Calculated properties

BaRh2Sb2 in I4/mmm; r2SCAN; density of states within about 0.2 eV of the Fermi level 0.778 states/eV per atom
Mg2CdSc6Hg3 in Cmmm; AM05 (remark: doubtful: it includes the strain energy of another functional's geometry); formation energy -0.33 eV per atom
NbO6SnTa in Cm, +1% biaxial strain in the (001) plane, other dimensions held; SevenNet-l3i5 (machine-learned potential); lowest optical phonon at the zone centre (negative if imaginary) -81.88 cm⁻¹
CsCu3SSe in P3m1; r2SCAN; hole mass (harmonic mean over directions) 0.649 m_e
MnIrRhSn in Pmmm, on the lattice of MnCoIrSn; r2SCAN (remark: doubtful: it relaxed to a cell whose proportions differ from the given one's by over 8%); calculated band gap 0.00 eV
BaFeMnP2 in I-4m2; PBEsol (remark: doubtful); density of states within about 0.4 eV of the Fermi level 0.846 states/eV per atom; spin polarisation near the Fermi level -35.09 %
CaCdS3Zn in Cm; r2SCAN; formation energy -1.29 eV per atom
MgHgTe2 in P-4m2; SOGGA; energy of mixing from HgTe and MgTe in the F-43m structure 13.97 meV/atom
Cu4Ti3 in I4/mmm; HSE06; calculated band gap 0.00 eV
CGe3Si2Sn2 in Amm2, -4.5% uniaxial strain along [001]; HSE06; volume 21.1 Å³ per atom
Mn3SnAs in P-4m2; LDA; density of states within about 0.4 eV of the Fermi level 1.150 states/eV per atom; largest spin moment on one atom 2.567 μB
IrPtSn4 in P4/mmm; PBEsol; formation energy -0.42 eV per atom
ClLiO2 in Cmcm, at 1 GPa; r2SCAN+D3(BJ) (remark: without LO-TO splitting); highest zone-center phonon frequency 856 cm⁻¹
TiIn in P4/mmm; PBEsol (remark: without LO-TO splitting); highest zone-center phonon frequency 241 cm⁻¹
Au2CuNiSn2 in Immm, at 8 GPa; HSE06 (remark: without LO-TO splitting); highest zone-center phonon frequency 212 cm⁻¹
delafossite silver indium oxide; r2SCANh; calculated smallest direct gap 2.388 eV [observed: smallest direct gap = 3.0 eV (3-layer polytype, powder, diffuse reflectance)]
Ta2O5 in Pmmn, +1% uniaxial strain along [001]; r2SCAN; lattice constant a 3.833 Å; lattice constant b 12.97 Å; lattice constant c 3.915 Å; density 7.542 g/cm³; mean distance to the nearest neighbour 1.890 Å; shortest distance from O to its first shell of neighbours 1.838 Å [observed: unstrained Ta2O5 (phase not stated): density = 8.2 g/cm³ (given as specific gravity)]
Cd2Co4InMn in Pmmm; PBEsol; volume 13.6 Å³ per atom
Ag2Cu in P63/mmc; HSE06; volume 16.0 Å³ per atom
C2Hf4SbTe in P-6m2; PET-OMat-S (machine-learned potential); bulk modulus 143 GPa
Ga2TeS in R3m, at 2 GPa; HSE06+D3(BJ); calculated smallest direct gap 1.148 eV
ordered InP0.2As0.8 in I-4m2, +2.4% biaxial strain in the (001) plane, other dimensions held; r2SCAN; energy relative to the unstrained cell 12.47 meV/atom; mean in-plane stress, positive in tension 2.804 GPa
AcInLi2SSe3 in Cm; PBEsol (remark: without LO-TO splitting); highest zone-center phonon frequency 366 cm⁻¹
cubic sodium antimonide, -0.5% uniaxial strain along [001]; MACE-MPA-0 (machine-learned potential); energy relative to the unstrained cell 0.010 meV/atom; uniaxial stress, positive in tension -0.024 GPa